DFT results

ScAc₃Te₆ (space group R3̄c) was studied in r2SCAN+D4, where its atomic volume equals 34.5 Å³ per atom.

Within r2SCAN+rVV10, Fe₄Cs₄O₉ (space group P3̄) is found to have an atomic volume of 20.5 Å³ per atom.

Tl₅CdCs₃ (space group Cmcm) was studied in r2SCAN+rVV10, where its atomic volume equals 40.4 Å³ per atom.

Within DFT (PBE), BaCs₂I₄ (space group Imma) is found to have an atomic volume of 67.2 Å³ per atom.

Within r2SCAN meta-GGA, Co₂Y₃N₃ (space group I4/mmm) is found to have an atomic volume of 14.4 Å³ per atom.

Within r2SCAN+rVV10, K₃SbS₂F₄ (space group P1) is found to have an atomic volume of 21.4 Å³ per atom.

AlPd₁₀Fe (space group P3m1) was studied in r2SCAN meta-GGA, where its atomic volume equals 14.6 Å³ per atom.

Bi₄O₅Se (space group P1̄) was studied in r2SCAN+rVV10, where its atomic volume equals 17.5 Å³ per atom.

VCa₂O₄ (space group Cmce) was studied in r2SCAN+U, where its atomic volume equals 11.9 Å³ per atom.

Within DFT (PBE), CrCsCl₃ (space group Pm3̄m) is found to have an atomic volume of 26.2 Å³ per atom. When CrCsCl3 (P63mc) is measured, the volume is 28.38 Å³/atom (diffraction).

Within r2SCAN meta-GGA, LuNbB4 (space group P6/mmm) is found to have an atomic volume of 10.0 Å³ per atom.

CrAlRb₂F₆ (space group Fm3̄m) was studied in r2SCAN+U, where its atomic volume equals 14.8 Å³ per atom.

Within r2SCAN+rVV10, SnTlCsSe₃ (space group P1̄) is found to have an atomic volume of 38.0 Å³ per atom.

Within DFT (PBE), InYTe₂ (space group R3̄m) is found to have an atomic volume of 34.3 Å³ per atom.

B33 CuZr was studied in r2SCAN meta-GGA, where its atomic volume equals 17.4 Å³ per atom.

Within DFT (PBE), Mg₇Y₂S₁₀ (space group C2/m) is found to have an atomic volume of 20.0 Å³ per atom.

Within DFT (PBE), YNi4Al8 (space group I4/mmm) is found to have an atomic volume of 14.5 Å³ per atom.

Within r2SCAN+rVV10, BaKSb (space group F4̄3m) is found to have an atomic volume of 45.9 Å³ per atom.

Al₃Fe₃YLu₂ (space group R3̄m) was studied in DFT (PBEsol), where its atomic volume equals 16.8 Å³ per atom.

SnMnNa₂Se₄ (space group I4̄) was studied in r2SCAN meta-GGA, where its atomic volume equals 29.2 Å³ per atom.

Within r2SCAN meta-GGA, HfTaP (space group Pnma) is found to have an atomic volume of 16.6 Å³ per atom.

Within r2SCAN+rVV10, SOF2 (space group P21) is found to have an atomic volume of 14.9 Å³ per atom.

Within r2SCAN meta-GGA, HfCu₂O₄ (space group I4₁/a) is found to have an atomic volume of 10.1 Å³ per atom.

Within r2SCAN meta-GGA, V₂HfS₄ (space group P2/m) is found to have an atomic volume of 18.3 Å³ per atom.

Hf₅Cu₂Rb₂Te₁₀ (space group C2/m) (NM calculation) was studied in r2SCAN meta-GGA, where its atomic volume equals 35.2 Å³ per atom.

Within r2SCAN meta-GGA, Co₂Mn (space group I4/mmm) is found to have an atomic volume of 11.8 Å³ per atom.

Cs2SiTe3 (space group C2/m) was studied in r2SCAN+rVV10, where its atomic volume equals 43.6 Å³ per atom.

monoclinic ScBiO₃ was studied in r2SCAN meta-GGA, where its atomic volume equals 13.8 Å³ per atom. When ScBiO3 (C2) is measured, the volume is 13.73 Å³/atom (diffraction).

VTaHfO₆ (space group P4₂nm) was studied in DFT (PBE), where its atomic volume equals 11.8 Å³ per atom.

Within r2SCAN+rVV10, RuTl₂Cl₆ (space group I4/mmm) is found to have an atomic volume of 25.1 Å³ per atom.

Sc2Rh3Ir3B (space group R3m) was studied in r2SCAN meta-GGA, where its atomic volume equals 14.2 Å³ per atom.

TlMg₄SbAs₂ (space group P4/mmm) was studied in r2SCAN meta-GGA, where its atomic volume equals 26.6 Å³ per atom.